- Y6Bi5Te7 [#49]: r2SCAN+rVV10 bulk elastic modulus 64 GPa
- KVCl6 [#15]: r2SCAN+rVV10 bulk elastic modulus 19 GPa
- C40 TaSi2 [P6222]: r2SCAN bulk elastic modulus 196 GPa [measured: bulk modulus 192.5 GPa (295 K, resonant ultrasound spectroscopy)]
- Al7Si2P7 [#160]: r2SCAN bulk elastic modulus 89 GPa
- Ag2Cd2Ga2Te3Se3 [#5]: r2SCAN bulk elastic modulus 48 GPa
- indium monosulfide (InS) [#194]: r2SCAN bulk elastic modulus 22 GPa
- Sc3B4O [#194]: r2SCAN bulk elastic modulus 194 GPa
- MnFeSi2 [#4]: r2SCAN bulk elastic modulus 201 GPa